DFT results

Task: estimate the revPBE+D3 result for RhSn2 (I4/mcm).
Answer: E_form -0.46 eV/atom

When Na2Se (Fm-3m) is measured, the formation enthalpy is -342 kJ/mol, or -1.18 eV/atom (298 K, thermochemical tables).
Task: estimate the revPBE+D3 result for antifluorite Na2Se.
Answer: E_form -1.11 eV/atom

Q: What does DFT-r2SCAN give for Hf5Sn3 (P6_3/mcm)?
A: The E_form is -0.44 eV/atom.

Experiment gives BiSI (Pnma) a formation enthalpy of -120 kJ/mol (at 298 K, by electromotive force measurements).
Task: estimate the DFT-HSE06 result for demicheleite-(I) (BiSI) (Pnma) (remark: it relaxed far from the starting structure).
Answer: E_form -0.44 eV/atom

When Gd2O3 (Ia-3) is measured, the formation enthalpy is -434 kcal/mol (298 K).
Q: What does optB86b-vdW give for Gd2O3 (Ia-3)?
A: The E_form is -3.65 eV/atom.

Task: estimate the revPBE result for AgCd2GaS4 (Pmn2_1).
Answer: E_form -0.56 eV/atom

Task: estimate the DFT-PBE result for Pd2Al (Pnma).
Answer: E_form -0.82 eV/atom

Task: estimate the RPBE result for LaAu (Pnma).
Answer: E_form -0.84 eV/atom